DFT results

crystal, space group, case, method, remark, result, observed
BaCaZr2O6, Imm2, -, PBEsol, -, electron band mass 0.93 m_e, -
Sn2Si3, Imm2, +1% biaxial strain in the (100) plane, GFN1-xTB (tight binding), -, strain-induced change in total energy 2.225 meV/atom; mean in-plane stress σ∥ (positive = tensile) 1.254 GPa, -
Fe₂AsCl, -, "freestanding sheet, -1.6% uniaxial strain along the shortest lattice vector", PBEsol, -, mean distance to the closest neighbouring atom 2.402 angstrom; thickness between the outermost atoms 3.409 angstrom; d_min(Fe–first shell) 2.399 angstrom; first-shell Fe bond distance (max.) 2.415 angstrom; resulting in-plane strain in the transverse direction 1.853 %, -
GeSi₅N₈, #82, -0.8% isotropic strain within the (001) plane, SCAN, -, calculated VBM–CBM gap 4.22 eV, -
HgSiSb₂, #160, -, PBE+D3(BJ), -, ΔEf 0.30 eV/atom, -
Ge₂SSe, -, freestanding sheet, r²SCAN+rVV10, doubtful: it relaxed to a cell whose proportions differ from the given one's by over 8%, reciprocal of the direction-averaged inverse hole effective mass 0.463 m_e; average in-plane Young's modulus Y2D 27.66 N/m, -
CuZnO₂, #26, -, PBE, -, calculated density 5.491 g/cm³; mean distance to the closest neighbouring atom 1.987 angstrom; unit cell dimension a 3.236 angstrom; cell length b 5.681 angstrom; c 5.293 angstrom; average nearest-neighbor distance at the 4-coordinate O site 1.992 angstrom, -
AlSb, -, +3% isotropic strain within the (111) plane, PBEsol, doubtful, mean electronic dielectric constant ε∞ 12.75, unstrained AlSb (F-43m): electronic permittivity = 10.24